Q: What does DFT (PBEsol) give for NbW2CN2 (Cm) ((001)-plane biaxial strain: +1.5%)?
A: The V/N is 10.5 A^3/atom.

Q: What does PET-OMAD-S (machine-learned potential) give for ZrTiGe2 (P-6m2)?
A: The V/N is 18.4 A^3/atom.

Task: estimate the Tersoff (force field) result for 4H-carborundum ((0001)-plane biaxial strain: +0.5%).
Answer: V/N 10.2 A^3/atom
In the lab, unstrained SiC (R3m) shows a volume of 10.33 Å³/atom (diffraction).

Task: estimate the PET-MAD-S 1.6 (machine-learned potential) result for Cs4SnPCl3 (P-6m2).
Answer: V/N 46.6 A^3/atom

Task: estimate the DFT (PBE) result for Ga2AlP3 (Imm2).
Answer: V/N 20.9 A^3/atom

Q: What does DFT (PBEsol) give for TiSi (Cmmm) (-3.6% uniaxial strain along [001], other dimensions held) (remark: without LO-TO splitting)?
A: The ω_max(Γ) is 403 cm^-1.

Task: estimate the DFT (PBE) result for Ta2TiMoO8 (Imm2).
Answer: heat of formation -2.57 eV/atom

Task: estimate the PW91 result for TaSiC2 (P3m1).
Answer: V/N 12.4 A^3/atom

Q: What does DFT (PBEsol) give for Ni3Ag2CuSn2 (Pm)?
A: The heat of formation is -0.06 eV/atom.

Q: What does PET-OMat-S (machine-learned potential) give for β-copper(I) gallium oxide ((100)-plane biaxial strain: -1.5%)?
A: The V/N is 12.2 A^3/atom.
In experiments on unstrained CuGaO2 (Pna21), the volume is 11.90 Å³/atom (293 K, diffraction).

Task: estimate the r2SCAN meta-GGA result for B2 TiPt.
Answer: V/N 15.8 A^3/atom
Experiment gives TiPt (Pm-3m) a volume of 16.26 Å³/atom (diffraction).

Task: estimate the SevenNet-l3i5 (machine-learned potential) result for CsAlSiO4 (P63).
Answer: G_Hill 43.95 GPa, Young's modulus (Voigt–Reuss–Hill average) 108.2 GPa, elastic stiffness c11 110.5 GPa, elastic stiffness c12 33.12 GPa, elastic stiffness c13 37.72 GPa and elastic stiffness c33 182.2 GPa